## ordered W0.5Mo0.5SSe [No. 8], ultrathin sheet, 1 layer
HSE06@PBE results
theoretical bandgap energy: 2.25 eV
measured: W0.5Mo0.5SSe (alloy, P63/mmc): optical gap = 1.74 eV (nanostructure, UV-Vis absorbance)

## niobium monocarbide(10-10) [No. 194], 10.7 Å film
GGA-PBEsol results
surface energy: 2.89 J/m^2
measured: NbC (Fm-3m): mean surface energy = 2.35 J/m²

## InAlCTe [R3m], (11-20) surface, 3.9 Å film
PET-MAD-S 1.6 (machine-learned potential) results
surface energy: 0.59 J/m^2

## CaZn2Sb2, (10-11) thin film, about 14 Å thick, with Sn for the outermost Zn
r²SCAN results
electron affinity χ: 3.24 eV

## rutile titania(001) [No. 136], 5.9 Å film
HSE results
ionization energy: 7.85 eV
measured: ionisation energy = 7.36 eV (single crystal, (001) face, photoelectron spectroscopy)

## MnCoPdNi(110) [No. 25], 4.3 Å film
GGA-PBE results
average nearest-neighbour interatomic distance: 2.444 angstrom
geometric slab thickness excluding atomic radii: 2.257 angstrom
shortest interatomic distance: 2.351 angstrom

## fcc metallic lead
DFT-LDA results
remark: doubtful
density of states within about 0.4 eV of the Fermi energy: 0.566 states/eV per atom

## zinc blende gallium antimonide(110) [No. 216], 17.3 Å film
HSE06@PBE results
theoretical bandgap energy: 0.95 eV
measured: bulk GaSb (F-43m): band gap = 0.67 eV

## CuRu3(111) [No. 221], 6.5 Å film
GGA-PBE results
density of states within about 0.2 eV of the Fermi energy: 1.360 states/eV per atom
spin polarization around the Fermi energy: 6.88 %
maximum local spin moment: 0.528 Bohr magnetons

## Mg2ZnO3 [Immm], (010) surface, 4.3 Å film
PBEsol+D3(BJ) results
ionization energy: 4.98 eV

## B2AsSb [No. 160], V_{As}^0, 28-atom cell
revPBE+D3(BJ) results
remark: doubtful
theoretical gap between the highest occupied and lowest unoccupied levels: 0.000 eV

## beta-silicon nitride, O_{N} (site 2 of 2), 1 in 16
PBE+D3(BJ) results
remark: doubtful
net μ_spin per cell: 0.107 Bohr magnetons
maximum local spin moment: 0.010 Bohr magnetons